Simulation summary

formula  space group  functional  V/N [A^3/atom]  experiment
Br1 La5 Sb3  P63/mcm, hexagonal  PBE  30.6  -
Co3 N1 Sb1  Fd-3m, cubic  PBEsol  12.0  -
thallium magnesium tin sulfide (Tl2MgSnS4)  I-42m, tetragonal  r²SCAN+rVV10  24.9  -
BaPb2F6  P31c  HSEsol  16.1  -
C1 Cl2 Cr4 N2  P-3m1, trigonal  r²SCAN+rVV10  12.0  -
potassium copper gold chloride (K2CuAuCl6)  I4/m, tetragonal  HSEsol  25.4  -
lanthanum magnesium antimonide (La2MgSb4)  I-4m2, tetragonal  r2SCAN  31.1  -
V2F7  Imma  r²SCAN+rVV10  13.5  -
scandium hafnium oxide (Sc2Hf5O13)  P1, triclinic  PBE  11.5  -
MgZr2In4Sn intermetallic  I4/mmm, tetragonal  r2SCAN  22.2  -
O4 P1 Ti1  I41/amd, tetragonal  r2SCAN  10.2  O4 P1 Ti1 (Cmcm): volume 11.09 Å³/atom (diffraction)
C3 Cl4 S2  Cmcm, orthorhombic  r²SCAN+D4  22.6  -
Fe1 O4 P1  P-1, triclinic  r²SCAN+U  13.0  Fe1 O4 P1 (P3121): volume 13.66 Å³/atom (293 K, diffraction)
MnNi6In2Ge4  P6/mmm  PBE  14.3  -
Bi1 Cl2 Cu1 S1  Cmcm, orthorhombic  vdW-DF3-opt2  21.6  volume 21.81 Å³/atom (diffraction)
Ba5PdZn2 intermetallic  Fmmm, orthorhombic  r2SCAN  39.4  -